Formula  Symmetry  Case  Functional  Result  experiment
cubic pyrochlore calcium pyrotantalate  -  ε_[110] = -1%, uniaxial  PBEsol  V/N 12.8 Å^3/atom  unstrained Ca2Ta2O7 (Fd-3m): volume = 12.67 Å³/atom (diffraction)
MgPd$_{5}$Zn$_{2}$  I4/mmm, no. 139  -  GAM  V/N 15.7 Å^3/atom  -
Bi$_{2}$AlS$_{4}$I  C2/m, no. 12  (001)-plane biaxial strain: +2%  TM  median optical transition energy 3.959 eV  -
In$_{8}$P$_{7}$Sb  P$\bar{4}$m2, no. 115  cell parameters taken from In$_{8}$As$_{7}$Sb  r2SCAN  c$_{33}$ 69.95 GPa; c$_{44}$ 37.97 GPa; Poisson's ratio (Hill) 0.204; isotropic aggregate V$_{P}$ 4.285 km s⁻¹; shear sound speed (polycrystalline) 2.612 km s⁻¹; elastic Debye temperature θ$_{D}$ 278.6 K  -
Nb$_{2}$SeS  Cm, no. 8  (001)-plane biaxial strain: +2%  r2SCAN  unit-cell parameter a 6.861 Å; cell length b 6.943 Å; lattice parameter c 12.05 Å; calculated density 7.164 g cm⁻³; mean nearest-neighbour distance 2.564 Å; shortest Se–neighbor distance in the first coordination shell 2.578 Å  -
Pb$_{3}$SSe$_{2}$  P$\bar{3}$m1, no. 164  (0001)-plane biaxial strain: +1.5%  r2SCAN  lowest q = 0 optical phonon frequency ν$_{opt}$ (minus sign if imaginary) -25.55 cm^-1  -
SnSi$_{5}$C$_{2}$  Pmm2, no. 25  +5.4% shear deformation between [010] and [100]  r2SCAN  power reflection coefficient at 589 nm 58.42 %; RI at 589 nm 3.525; RI at 193 nm 1.037; k at 193 nm 2.614  -
KCrS$_{2}$O$_{8}$  P$\bar{3}$, no. 147  -  MACE-MPA-0 (machine-learned potential)  G$_{Hill}$ 25.88 GPa; Young's modulus (Voigt–Reuss–Hill average) 62.06 GPa; c$_{11}$ 89.13 GPa; c$_{12}$ 7.17 GPa; c$_{13}$ 17.60 GPa; c$_{33}$ 51.95 GPa  -